{"formula": "AuGaPdSb", "sg": "#156", "xc": "r2SCAN", "volume [Å³/atom]": 19.8}
{"formula": "Na7LiSe4", "sg": "P-43m", "xc": "PBEsol", "electron effective mass [m_e]": 0.23}
{"formula": "Bi2ClLaO4", "sg": "#123", "xc": "GW (G₀W₀@PBE)", "theoretical band gap [eV]": 1.91, "experimental value": "Bi2ClLaO4 (P21/c): band gap 2.79 eV (powder, optical absorption edge)"}
{"formula": "LiGaSi", "sg": "F-43m", "xc": "rVV10", "theoretical band gap [eV]": 0.29}